Simulation summary

MgZrIrIn [F-43m], -1.5% uniaxial strain along [110]
functional: DFT-r2SCAN
average volume per atom: 17.9 Å³ per atom

LaInO₃ [P6₃/mmc], +2.4% biaxial strain in the (0001) plane
functional: DFT-HSE06
average volume per atom: 15.9 Å³ per atom
experiment: unstrained LaInO3 (Pnma): volume = 13.97 Å³/atom (295 K, diffraction)

ordered Cs₁.₅Rb₀.₅PdTe₂ [C2], at 1 GPa
functional: SevenNet-l3i5 (machine-learned potential)
average volume per atom: 37.3 Å³ per atom

HfPdCuGa [F-43m]
functional: r2SCAN+rVV10
average volume per atom: 15.2 Å³ per atom